Computed values

| Crystal | Symmetry | System | expt. | Functional | Result |
|---|---|---|---|---|---|
| magnesium metagermanate | P21/m | - | MgGeO3 (Pbca): optical gap 5.68 eV (polycrystal, 295 K, diffuse reflectance) | QSGW | theoretical electronic band gap 7.53 eV |
| Cu2Co2PtNi | P4/mmm | +0.5% biaxial strain in the (001) plane | - | DFT-r2SCAN | net magnetic moment μ 0.75 μB per atom |